Calculated properties

Cu₂Co₅ in #12 by EAM (force field) => mean atomic volume 11 Å³ per atom
ScHOSe in #11 by HSE06 => mean atomic volume 14 Å³ per atom
Ga₆Ir₄Y in #121 by r2SCAN => mean atomic volume 18 Å³ per atom
La₃NOS₂ in #12 by PBEsol => mean atomic volume 22 Å³ per atom
Ge₂SbTe₃ in #11 by rVV10 => mean atomic volume 32 Å³ per atom
CrZrGe in #189 by PBEsol => mean atomic volume 16 Å³ per atom
CdK₂GeS₄ in #121 by r2SCAN => mean atomic volume 25 Å³ per atom
GaAlBe₂Si₂N₆ in #1 by mBEEF => mean atomic volume 9 Å³ per atom
Zn₂Cd₂S₃Se in #156 by PBEsol => mean atomic volume 23 Å³ per atom
Y₃Te₂S₂ in #12 by r2SCAN => mean atomic volume 28 Å³ per atom
Sn₂Cd₆S₄Te₃Se in #42 by PBEsol => mean atomic volume 24 Å³ per atom
Cu₄Ge in #87 by r2SCAN-L => mean atomic volume 12 Å³ per atom
PuI3 in Cmcm by r2SCAN+D3(BJ) => mean atomic volume 38 Å³ per atom
YTiCu2Pd4 in Pmm2 by SevenNet-l3i5 (machine-learned potential) (remark: doubtful: it relaxed to a cell whose proportions differ from the given one's by over 8%) => mean atomic volume 16 Å³ per atom
NaBC in #194 by r2SCAN+D3(BJ)-ATM => mean atomic volume 9 Å³ per atom
Mg₄Rb₃CsP₄ in #107 by HSE06 => mean atomic volume 28 Å³ per atom
GaAl2B2N5 in Imm2 by HSE06 => mean atomic volume 9 Å³ per atom
RaLi₂GeSe₄ in #121 by r2SCAN => mean atomic volume 27 Å³ per atom
Cu₃Zr in #194 by PBEsol => mean atomic volume 14 Å³ per atom
Tl₂Pd₃SeS in #160 by r2SCAN+SOC => mean atomic volume 21 Å³ per atom
Mn₃Ge in #225 by r2SCAN (remark: doubtful: the cells may be in different spin or electronic states, so their differences needn't come from the stated change) => mean atomic volume 13 Å³ per atom
Ag7In2Sn in Cm by PET-OMat-S (machine-learned potential) => mean atomic volume 20 Å³ per atom
YbAuSb in P63mc by SevenNet-l3i5 (machine-learned potential) => mean atomic volume 25 Å³ per atom; vs experimental value: volume 23.99 Å³/atom (diffraction)
LiBa2Sr2B3N6 in Fmmm by HSE06 => mean atomic volume 16 Å³ per atom